Computed values

BLYP run on TaTi2O6 (space group P42/mnm), (001) surface, 8.9 Å film finished: largest spin moment on one atom = 0.575 μB
r2SCAN run on MgFe₂P₂O₈ (space group P1) finished: largest spin moment on one atom = 3.647 μB
LDA run on TbAgTe2 (space group P-421m), (100) surface, 6.9 Å film (remark: not the ground state) finished: largest spin moment on one atom = 6.100 μB
LDA run on HfVF₆ (space group Fm3̄m), niobium replacing vanadium (Nb_V), sublattice concentration 1/4 finished: largest spin moment on one atom = 2.519 μB
PBEsol run on BiCrO3 (space group Pnma) (remark: not the ground state) finished: largest spin moment on one atom = 2.487 μB [measured: BiCrO3 (monoclinic distorted perovskite, C2/c): ordered moment = 2.55 μB (powder, for Cr, neutron diffraction)]
r2SCAN run on alpha-Cu3V2O8 (space group P-1), Ru substituting for Cu (5-fold site), 1 in 6 finished: largest spin moment on one atom = 0.915 μB
HSE06 run on Mn6FeGaN2 (space group Fm-3m) finished: largest spin moment on one atom = 3.491 μB
HSE06 run on protactinium tetrachloride (space group I4₁/amd), (110) surface plane, t_film = 11.7 Å finished: largest spin moment on one atom = 0.912 μB
HSE06 run on SrCrF₆ (space group R3̄m) finished: largest spin moment on one atom = 2.094 μB
r2SCAN run on SrMoF₆ (space group C2) finished: largest spin moment on one atom = 1.714 μB, median energy of the optical transitions = 10.98 eV
HSE06 run on Sc2V2O7 (space group C2/m) finished: largest spin moment on one atom = 0.872 μB
rVV10 run on BaRh₂F₁₂ (space group P1̄) finished: largest spin moment on one atom = 0.988 μB
HSE12s run on YMn2PN (space group Cmcm), (100) surface, 5.4 Å film finished: largest spin moment on one atom = 3.859 μB
r2SCAN+D3(BJ) run on VOCl (space group Pmmn), sheet, 1 layer finished: largest spin moment on one atom = 1.876 μB
LDA run on Mo₄S₅Se₂Te, neutral molybdenum vacancy (V_Mo) (next to 5 S and 1 Te) in a sheet, 36 atoms per supercell finished: largest spin moment on one atom = 0.000 μB
r2SCAN+rVV10 run on VNbW₂O₁₀ (space group P4mm) finished: largest spin moment on one atom = 0.678 μB
r2SCAN+rVV10 run on Rb₃CrH₆ (space group Fm3̄m), strontium replacing rubidium (Sr_Rb) (12-fold site), sublattice concentration 1/12 finished: largest spin moment on one atom = 2.231 μB
r2SCAN run on Rb₂MnF₅ (space group P4/mmm) finished: largest spin moment on one atom = 3.409 μB [measured: ordered moment = 3.3 μB (for Mn, neutron powder diffraction)]
PBEsol run on LaMnSbO₆ (space group P312) finished: largest spin moment on one atom = 2.511 μB
HISS run on TiVO₄ (space group Pmma), (110) surface plane, t_film = 5.3 Å finished: largest spin moment on one atom = 1.490 μB
r2SCAN+rVV10 run on Nb₂WReSe₈ (space group Pmm2), neutral antisite rhenium on the niobium sublattice (Re_Nb) (site 2 of 2), 24 atoms per supercell finished: largest spin moment on one atom = 0.303 μB
HSE06 run on SrRuIrO₆ (space group P312) (remark: doubtful) finished: largest spin moment on one atom = 1.961 μB
HSE06 run on EuZnSbF, (100) slab, slab thickness of about 8 Å finished: largest spin moment on one atom = 6.855 μB
PBEsol run on CrAsSe (space group P213), (001) surface, 6.0 Å film finished: largest spin moment on one atom = 2.727 μB
vdW-DF-C09 run on silver dicyanamide (space group Pnma), molybdenum replacing silver (Mo_Ag), sublattice concentration 1/8 (remark: doubtful: differences from other cells or methods may come from unequal k-meshes, smearings or other settings) finished: largest spin moment on one atom = 3.594 μB
r2SCAN+D3(BJ) run on HfTiBr₆ (space group P3̄1m), neutral interstitial hafnium (Hfᵢ), 24 atoms per supercell finished: largest spin moment on one atom = 1.283 μB
PBEsol run on MnAlSi (space group Pnma), (010) surface plane, t_film = 7.6 Å finished: largest spin moment on one atom = 2.918 μB
PBEsol run on BaMnAs₂O₈ (space group C2/m), (100) surface plane, t_film = 4.0 Å (remark: not the ground state) finished: largest spin moment on one atom = 0.951 μB
r2SCAN run on Cs₃SO₄F (space group P4̄3m), selenium replacing fluorine (Se_F), sublattice concentration 1/4 (remark: doubtful: differences from other cells or methods may come from unequal k-meshes, smearings or other settings) finished: largest spin moment on one atom = 0.777 μB
optB86b-vdW+U run on FrCrSe₂ (space group R3̄m), (112̄0) surface plane, t_film = 3.9 Å finished: largest spin moment on one atom = 3.525 μB
r2SCAN run on Ca₂MnPt₄Ga₃ (space group P4̄m2), neutral nitrogen in an interstitial position (Nᵢ), 30 atoms per supercell (remark: doubtful: the result may have an error that comes from the set-up or the analysis) finished: largest spin moment on one atom = 4.061 μB
LDA+U run on K2CoF2Br2 (space group C2/m) finished: largest spin moment on one atom = 2.660 μB